DFT results

When HfN (Fm-3m) is measured, the volume is 11.53 Å³/atom (diffraction). We ran r2SCAN meta-GGA on zinc-blende HfN and found that its V/N is 14.6 Å³ per atom.
In experiments on Cr3Pt (Pm-3n), the volume is 13.08 Å³/atom (diffraction). We ran r2SCAN meta-GGA on Cr<sub>3</sub>Pt (Pm-3m) and found that its V/N is 12.4 Å³ per atom.
We ran r2SCAN meta-GGA on MgPb<sub>2</sub>SeTe<sub>2</sub> (Immm) and found that its V/N is 30.6 Å³ per atom.
When Pb3MnBi2O9 (P-3m1) is calculated with CHGNet 0.3.0 (machine-learned potential), the V/N is 15.1 Å³ per atom.
We ran r2SCAN meta-GGA on Ag<sub>2</sub>AlBSe<sub>4</sub> (I-4) and found that its V/N is 21.8 Å³ per atom.
When ordered CuGaS<sub>0.5</sub>Te<sub>1.5</sub> (Pc) (ordering with P1 symmetry, 42% of pairs unlike) is calculated with MACE-MPA-0 (machine-learned potential), the V/N is 25.9 Å³ per atom.
We ran GGA-PBEsol on CuGe<sub>2</sub> (C2/m) and found that its V/N is 16.1 Å³ per atom.
When GeSiO4 (Fdd2) (+1.5% uniaxial strain along [001]) is calculated with vdW-DF-cx, the V/N is 15.2 Å³ per atom.